Crystal  Space group  Method  Remark  Calculated band-gap energy [eV]  experiment
AgNbWO6  No. 163  DFT-HSE06  -  2.88  -
Cs2Cr(SO4)2·6H2O  No. 14  r2SCAN+U  -  2.32  -
BiP3O9  P21/c  DFT-HSE06  -  6.21  -
LaY2In3Te6  No. 12  DFT-HSE06  -  0.35  -
Al2Te2Se  No. 44  DFT-HSE06  -  2.70  -
EuCo2Si2  No. 139  DFT-r2SCAN  -  0.00  band gap = 0 eV (a metal, no gap)
RbMnTiS3  No. 2  DFT-HSE06  -  1.71  -
B2 YMg  No. 221  DFT-r2SCAN  -  0.00  -
BaZn2(SeO3)2Cl2  No. 166  DFT-r2SCAN  -  4.73  -
RbAu (rubidium auride)  No. 221  DFT-r2SCAN  -  0.53  -
TlGeAsO4  No. 11  DFT-HSE06  -  4.15  -
SrCa4Te5  I4/mmm  GW (G₀W₀@r2SCAN)  -  3.16  -
gudmundite (FeSbS)  -  DFT-HSE06  -  1.31  -
Rb2BaHg2S4  No. 12  r2SCAN+rVV10  -  1.42  -
Ba3Al2P4  No. 62  DFT-HSE06  -  2.00  -
Ca2Te3O8  No. 2  DFT-HSE06  -  4.34  -
Ta3Al2  No. 213  DFT-r2SCAN  -  0.00  -
CsAmTe4  No. 125  DFT-HSE06  -  0.25  -
RbCaInTe3  No. 63  r2SCAN+rVV10  -  1.24  -
La3PI3  No. 214  r2SCAN+rVV10  -  0.00  -
C12H8Eu2N4O14  No. 15  r2SCAN+rVV10  -  0.50  -
Fr2RaP2O6  No. 166  DFT-HSE06  -  5.37  -
CdUTiO6  No. 163  DFT-HSE06  -  3.80  -
C20H25NO5  No. 1  DFT-HSE06  -  4.84  -
Li5BiSi2O8  No. 5  DFT-HSE06  -  3.84  -
Rb3La2NpSe6  No. 12  DFT-HSE06  -  2.08  -
Ti3PbC2  No. 194  DFT-HSE06  -  0.00  -
Na2AgNpO6  No. 12  DFT-HSE06  Its Ag is formally divalent, but has no moment here. Opposed spins weren't tried, and may lie lower and have a far wider gap, so this state and its values may be false  1.82  -
Li4TbY3S8  R-3m  DFT-HSE06  4f levels left out  2.88  -
Sr6Cr9O2S22  No. 148  DFT-HSE06  -  0.00  -
TiH2I3  P63/mmc  r2SCAN+U+rVV10  -  1.40  -
Ag3Sn3Se8  R-3m  DFT-HSE06  -  0.00  -